DFT results

## Mn1 Nd1 O6 Re1 in P21, pH: 7
a Pourbaix diagram (r2SCAN+U, with tabulated energies of ions and oxides) results
driving force to decompose in water at pH 7 and 1.23 V: 0.18 eV per atom
share of its atoms other than O and H that dissolve or leave as gas at pH 7 and 1.23 V: 50 %
volume of the solids with oxygen that it turns into at pH 7 and 1.23 V, over its own: 0.4

## K6 Mn6 Ni5 O23 in P1, pH: 7
a Pourbaix diagram (r2SCAN+U, with tabulated energies of ions and oxides) results
driving force to decompose in water at pH 7 and 1.23 V: 0.18 eV per atom
share of its atoms other than O and H that dissolve or leave as gas at pH 7 and 1.23 V: 35 %
volume of the solids with oxygen that it turns into at pH 7 and 1.23 V, over its own: 0.5